| formula | space group | functional | theoretical band gap [eV] | measured |
|---|---|---|---|---|
| SnSiO4 | I41/amd | HSE06 hybrid DFT | 4.3 | - |
| K2AgNbO4 | Amm2 | r2SCAN+rVV10 | 2.1 | - |
| Ba3AgAuO5 | C2/c | HSE06 hybrid DFT | 2.3 | - |
| scandium oxyiodide (ScOI) | R-3m | r2SCAN+D4 | 1.5 | - |
| Na2Pb2O5 | Cmcm | r2SCAN meta-GGA | 1.2 | - |
| LiHg2TaF8 | C2/c | HSE06 hybrid DFT | 5.0 | - |
| PbZn(SCN)4 | C2 | DD-r2SCANH with spin-orbit coupling | 4.7 | - |
| wollastonite-type calcium metagermanate | - | DD-r2SCANH with spin-orbit coupling | 7.3 | - |
| NaPb2IO6 | Fm-3m | HSE06 hybrid DFT | 4.3 | - |
| LiICl2 | R-3m | HSE06 hybrid DFT | 1.7 | - |
| CaHg2B6O12 | P-1 | HSE06 hybrid DFT | 4.7 | - |
| Hg2TaOF5 | P-1 | HSE06 hybrid DFT | 4.3 | - |
| CaGa2SiO6 | P-1 | DD-r2SCANH with spin-orbit coupling | 7.1 | - |
| WO2Cl2 | Cc | HSE06+D3 | 3.3 | band gap 2.8 eV (UV-vis diffuse reflectance) |
| LiAuGe | F-43m | DFT (PBE) | 0.0 | - |
| Cs3AgO | P6_3/mmc | r2SCAN+rVV10 | 1.7 | - |